Computed values

- Si3Ge2Sn in P3m1, -0.5% biaxial strain in the (0001) plane: WC volume 22.9 Å³ per atom
- Hf$_2$CSn MAX phase in P6$_3$/mmc: GGA-PBE lattice constant a 3.341 Å, lattice constant c 14.49 Å, density 11.56 g/cm³, mean distance to the nearest neighbour 2.483 Å [experiment: a = 3.32, c = 14.38 Å (MAX phase), density = 11.8 g/cm³]
- MnBiSbTe4, sheet: SCAN electron affinity 4.18 eV
- hexagonal B$_4$N$_3$P in P$\bar{6}$m2: PBE+D3(BJ) volume 10.7 Å³ per atom
- D03 Ni$_3$Sb: MACE-MPA-0 (machine-learned potential) formation energy -0.11 eV per atom [experiment: Ni3Sb (δ, Pmmn): formation enthalpy = -75.3 kJ/mol]
- tetragonal In$_2$Ga$_3$Sb$_5$ in I$\bar{4}$m2, (001) in-plane biaxial strain of +2.4%: vdW-DF-cx volume 32.7 Å³ per atom
- rhombohedral Ca$_2$N in R$\bar{3}$m: optB88-vdW volume 23.4 Å³ per atom [experiment: volume = 24.02 Å³/atom (298 K, diffraction)]
- HfPbPBr, 2D sheet: GGA-PBEsol density of states within about 0.2 eV of the Fermi level 0.397 states/eV per atom